Calculated properties

| crystal | symmetry | functional | result | experiment |
|---|---|---|---|---|
| Ba2La7In3N3 | Cmmm | DFT-PBE | density 6.27 g cm⁻³; decomposition energy ΔE_d (compound minus competing phases) 48 meV atom⁻¹; cohesion energy 4.51 eV atom⁻¹; density of states at the Fermi energy 0.59 per eV per atom | - |
| Rh₃Ta in the L1_2 structure at tantalum richness 0.45 | - | DFT-PBE | ⟨γ⟩ 2.49 J/m^2; spread in electron work function (EWF) 245 meV; mean surface stress τ 1.51 N/m | - |
| SnRb₂Cl₆ | Fm3̄m | r2SCAN+rVV10 | cell volume per atom 27.9 Å3/atom | volume = 28.94 Å³/atom (diffraction) |
| AlN: AlN with 1 C added, and 1 Al and 2 N removed, in charge state +1, structure 3e9123 | - | PBEsol | energy difference ΔE with respect to the starting configuration -2.48 eV | - |